Simulation summary

Ca2MnO3 (Immm)
functional: r²SCAN+U
rms displacement at 298 K (Ca, a): 0.069 Å
rms displacement at 298 K (Ca, b): 0.070 Å
rms displacement at 298 K (Ca, c): 0.070 Å
rms displacement at 298 K (Mn, a): 0.085 Å
rms displacement at 298 K (Mn, b): 0.100 Å
rms displacement at 298 K (Mn, c): 0.079 Å

TaY2LaO7 (Cmcm), at 300 K
functional: r2SCAN
cubic forces at classical thermal displacements percent of harmonic: 14
four phonon percent of heat carrying phonons scattering: 7
tunnelling percent of conductivity: 13

Heusler SnNi2Mg
functional: r2SCAN
vibrational free energy (50 K): 31 meV/atom
vibrational free energy (100 K): 27 meV/atom
vibrational free energy (200 K): 9 meV/atom
vibrational free energy (298 K): -21 meV/atom
vibrational free energy (600 K): -155 meV/atom
vibrational free energy (1000 K): -391 meV/atom

AlGaMnO4 (Cmcm), at 600 K
functional: r²SCAN+U
lattice thermal conductivity within one 100 nm grain (a): 4.2 W/(m K)
lattice thermal conductivity within one 100 nm grain (b): 3.6 W/(m K)
lattice thermal conductivity within one 100 nm grain (c): 8.0 W/(m K)

AlCu7 (Fm-3m)
functional: r2SCAN
resistivity at 300 K: 3.5 μΩ cm

TiZr3O8 (I-42m), holes
functional: HSE06 + SOC
highest power factor over relaxation time (300 K): 25 ×10¹⁰ W/(m K² s)
highest power factor over relaxation time (600 K): 49 ×10¹⁰ W/(m K² s)
highest power factor over relaxation time (900 K): 54 ×10¹⁰ W/(m K² s)

La2Te4O11 (C2/c), holes
functional: r²SCAN + SOC
Seebeck coefficient at 900 K (doping 1e+18 per cm³): 732 μV/K
Seebeck coefficient at 900 K (doping 1e+19 per cm³): 534 μV/K
Seebeck coefficient at 900 K (doping 1e+20 per cm³): 338 μV/K
Seebeck coefficient at 900 K (doping 1e+21 per cm³): 156 μV/K

Nb2Te3 (C2/m)
functional: r²SCAN+rVV10
highest mode slope: 1.8 cm-1/GPa
highest mode Gruneisen parameter: 0.33
least Gruneisen parameter of modes from 50 cm-1: 0.12
bulk modulus: 46 GPa

orthorhombic As
functional: r²SCAN + SOC
remark: The undoped crystal's own electrons and holes change the coefficient by 10 μV/K or more up to 10¹⁹ per cm³ at 300 K, up to 10¹⁹ at 600 K and up to 10²⁰ at 900 K, and the second set's often at heavier doping and lower temperature too. Those values, of which some even have their sign reversed, hang on the gap, and on giving electrons and holes the same relaxation time. r2SCAN usually makes a gap too narrow. HSE06 gives these bands a gap of 0.28 eV
undoped Seebeck coefficient (a, 300 K): 80 μV/K
undoped Seebeck coefficient (a, 600 K): 73 μV/K
undoped Seebeck coefficient (a, 900 K): 48 μV/K
undoped Seebeck coefficient (b, 300 K): -158 μV/K
undoped Seebeck coefficient (b, 600 K): -152 μV/K
undoped Seebeck coefficient (b, 900 K): -154 μV/K

B-type Lu2O3
functional: r2SCAN
rms displacement along one axis at 298 K (Lu): 0.066 Å
rms displacement along one axis at 298 K (O): 0.078 Å

MgO (P63/mmc), at 600 K
functional: r2SCAN
frequency below which heat is carried (50%): 242 cm-1
frequency below which heat is carried (90%): 408 cm-1

HfCu4Te4 (I-42m)
functional: HSE06 + SOC
undoped Seebeck coefficient (900 K): -72 μV/K

InCuS2 (Pna21)
functional: r2SCAN
remark: without LO-TO splitting
highest zone-center phonon frequency: 331 cm⁻¹
experimental value: InCuS2 (I-42d): highest zone-centre phonon 328 cm⁻¹ (infrared spectroscopy)

ErBa2Cl7 (P21/c)
functional: r²SCAN and r²SCAN+rVV10
electronic permittivity: 3.18
ionic permittivity: 5.54
refractive index: 1.78
birefringence: 0.021
reflectance below the gap: 0.079
electronic polarisability: 27.4 Å³ per formula unit

GaAlTeS (P3m1)
functional: r²SCAN+rVV10 and r²SCAN
largest longitudinal e: 0.19 C/m²
largest longitudinal d: 3.5 pC/N
largest shear d: 6.8 pC/N
size of hydrostatic d: 1.7 pC/N
largest longitudinal g: 42.8 mV m/N
largest thickness coupling k2: 0.4 %

SnNi2Sc2 (P4/mbm)
functional: PBEsol + SOC
root mean square Fermi speed: 0.40 ×10⁶ m/s
coupling weighted logarithmic mean phonon energy: 16 meV
coupling weighted root mean square phonon energy: 19 meV
lambda times mean square phonon energy: 150 meV²
phonon energy below which half of lambda lies: 17 meV
highest phonon energy: 32 meV

Sn2Au2Ba (P4/nmm)
functional: r2SCAN
remark: has imaginary modes
most imaginary phonon frequency: -16 cm-1
highest phonon frequency: 151 cm-1

InBi3S6 (R3m)
functional: r²SCAN+rVV10 and r²SCAN
strongest Raman line: 277 cm-1
strongest Raman line percent of area: 46
strongest Raman line efficiency: 12000 ×10⁻⁹ per cm per sr
total Raman efficiency: 27000 ×10⁻⁹ per cm per sr
mean electronic permittivity: 10.45

Mn2SrS4 (Fdd2), at 600 K
functional: r2SCAN
lattice thermal conductivity within one 100 nm grain (a): 1.3 W/(m K)
lattice thermal conductivity within one 100 nm grain (b): 0.84 W/(m K)
lattice thermal conductivity within one 100 nm grain (c): 0.96 W/(m K)

SnCa6O8 (Fm-3m), negative charge carriers (e⁻)
functional: HSE06 + SOC
highest power factor over relaxation time (300 K): 2.7 ×10¹⁰ W/(m K² s)
highest power factor over relaxation time (600 K): 7.4 ×10¹⁰ W/(m K² s)
highest power factor over relaxation time (900 K): 13 ×10¹⁰ W/(m K² s)

Ta4Sr5O15 (P-3m1), holes
functional: HSE06 + SOC
Seebeck coefficient at 900 K (doping 1e+18 per cm³): 729 μV/K
Seebeck coefficient at 900 K (doping 1e+19 per cm³): 531 μV/K
Seebeck coefficient at 900 K (doping 1e+20 per cm³): 335 μV/K
Seebeck coefficient at 900 K (doping 1e+21 per cm³): 166 μV/K

MgCu2SiTeSe3 (Cm), at 300 K
functional: r2SCAN
cubic forces at classical thermal displacements percent of harmonic: 21
four phonon percent of heat carrying phonons scattering: 14
tunnelling percent of conductivity: 2

ScAuO2 (R-3m)
functional: r2SCAN
mean phonon frequency (Au): 91 cm-1
mean phonon frequency (Sc): 263 cm-1
mean phonon frequency (O): 446 cm-1

Ag2HgSnS4 (Pmn21)
functional: r²SCAN + SOC
remark: The undoped crystal's own electrons and holes change the coefficient by 10 μV/K or more up to 10¹⁹ per cm³ at 600 K and up to 10¹⁹ at 900 K, and the second set's often at heavier doping and lower temperature too. Those values, of which some even have their sign reversed, hang on the gap, and on giving electrons and holes the same relaxation time. r2SCAN usually makes a gap too narrow. HSE06 gives these bands a gap of 1.04 eV
undoped Seebeck coefficient (c, 300 K): -589 μV/K
undoped Seebeck coefficient (c, 600 K): -299 μV/K
undoped Seebeck coefficient (c, 900 K): -204 μV/K